Formula	System	lab value	Theory	Volume [Å³ per atom]
TlSe-type thallium indium ditelluride	(100) plane strained biaxially by -1%	unstrained TlInTe2 (I4/mcm): volume = 32.28 Å³/atom (diffraction)	r2SCAN	33.7